DFT results

DFT-HSE06 run on RbScHgBr6 [P312], (11-20) surface, 7.1 Å film finished: calculated smallest direct gap = 3.886 eV
DFT-r2SCAN run on N5ScZr4, slab model of the (110) surface, ~10 Å slab cut parallel to {210} of the cubic parent structure, with P occupying the outermost N sites finished: work function = 4.36 eV
DFT-r2SCAN run on Mo2Nb3 [No. 139], Va_{Mo}[0] defect, 25-atom supercell finished: mean outward shift of the defect site's first shell of neighbours = -0.040 Å, largest shift of a host atom = 0.051 Å
PBEsol+DMFT run on CrAs2 (chromium diarsenide) [No. 34], Se_{As} defect, substituted fraction x = 1/24 finished: largest lasting moment of a d shell in the paramagnet = 2.810 μB, largest instantaneous moment of a d shell = 3.152 μB
MS-B86bl run on Zr8N3O2 [C2/m] finished: density of states within about 0.4 eV of the Fermi level = 0.505 states/eV per atom
r²SCAN+SOC run on As2HfMg [No. 160] (remark: doubtful: it includes the strain energy of another functional's geometry) finished: formation energy = -0.87 eV/atom
DFT-PBEsol run on Cu3Au-type Ni3Sn finished: calculated band gap = 0.00 eV; vs experiment: Ni3Sn (P63/mmc): band gap 0 eV (metallic, no gap)
PBEsol+DMFT run on CaCoGe2Pd [No. 119], Va_{Co}[0] defect, 25-atom supercell finished: largest lasting moment of a d shell in the paramagnet = 0.336 μB, largest instantaneous moment of a d shell = 1.451 μB
mBEEF run on fcc gold, Y_{Au} defect, substituted fraction x = 1/27 (remark: doubtful) finished: substitution energy = -2.61 eV
N12 run on TiRuRhIn [F-43m], (110) surface, 4.4 Å film (remark: doubtful: it includes the strain energy of another functional's geometry) finished: surface energy = 1.85 J/m2
DFT-PBEsol run on Ge2Si3Sn [No. 8], Ga_{Sn} defect (next to 4 Ge), substituted fraction x = 1/6 (remark: doubtful) finished: substitution energy = -0.30 eV
DFT-PBEsol run on Ge5Si [No. 4], Va_{Ge}[0] defect (site 2 of 5), 24-atom cell, Si-rich growth conditions finished: formation energy = 2.63 eV